First-principles data

* A15 Nb: AM05 density of states within about 0.2 eV of the Fermi level 1.454 states/eV per atom
* moganite (SiO2): DFT-HSE06 calculated band gap 7.8 eV [experiment: SiO2 (phase not stated): band gap = 9.0 eV (300 K)]
* ZrAu4S4 (#121): DFT-PBEsol reflectance at 589 nm 36.29 %, refractive index at 589 nm 3.868, extinction coefficient at 589 nm 0.768, refractive index at 193 nm 2.030, extinction coefficient at 193 nm 1.452
* BaAg2SiSe2Te2 (Fmm2), +1% uniaxial strain along [001]: DFT-PBEsol energy relative to the unstrained cell 0.177 meV/atom, uniaxial stress, positive in tension 0.226 GPa
* PbSb2O6 (#162), +0.75% uniaxial strain along [1-100]: DFT (LDA) hole mass (harmonic mean over directions) 0.723 m_e, energy relative to the unstrained cell 0.359 meV/atom, uniaxial stress, positive in tension 1.074 GPa
* Ti2HfSi3 (#2): SCAN (remark: doubtful: it includes the strain energy of another functional's geometry) formation energy -0.8 eV/atom
* SnIrHf (#189): mBEEF density of states within about 0.2 eV of the Fermi level 0.198 states/eV per atom
* Cu3AsTe4 (#121): SOGGA formation energy 0.0 eV/atom
* Au3AgPd20 (#139), +2.4% uniaxial strain along [110]: DFT-r2SCAN mean transverse strain -1.028 %
* Mn3B4 (Immm), -2.4% biaxial strain in the (100) plane: DFT-PBEsol volume 8 Å³/atom [experiment: unstrained Mn3B4 (Immm): volume = 8.24 Å³/atom (diffraction)]
* Sn2CuPd2Ni (#71): DFT-PBEsol volume 16 Å³/atom
* C10H18Br2N4S2Sn (P-1): TM calculated smallest direct gap 3.623 eV
* Pd11Sc9 (#87), at 4 GPa: DFT-r2SCAN volume 17 Å³/atom
* RuCo5 (P-62m): MACE-MPA-0 (machine-learned potential) volume 11 Å³/atom
* PtMoO4 (P2/c): PET-OMat-S (machine-learned potential) volume 11 Å³/atom
* Lu2NBi (P4/nmm): DFT-HSE06 (remark: doubtful: the k-points may have missed a band edge, or a crossing of bands) calculated smallest direct gap 0.167 eV
* Cu5NiRh4 (#156), on the lattice of Co4NiCu5: HISS calculated band gap 0.0 eV
* Ga5InSb3As3 (#25): DFT (LDA) volume 26 Å³/atom
* Ag5SbO4S (#129): DFT-PBEsol volume 16 Å³/atom
* NiO2 (#136): DFT-HSE06 largest spin moment on one atom 0.010 μB
* PtCoBa2N (#123): PBEsol+DMFT largest lasting moment of a d shell in the paramagnet 1.595 μB, largest instantaneous moment of a d shell 1.951 μB
* C4H9AsO4S (Pc): HSE06+D3 calculated band gap 5.3 eV
* CuCN (P6mm): r2SCAN+D3(BJ) (remark: doubtful: two programs disagree under rev-vdW-DF2) electron effective mass 0.31 m_e
* HgMn6Te7 (I-4m2), on the lattice of HgZn6Te7: PBEsol+DMFT largest lasting moment of a d shell in the paramagnet 4.759 μB, largest instantaneous moment of a d shell 4.784 μB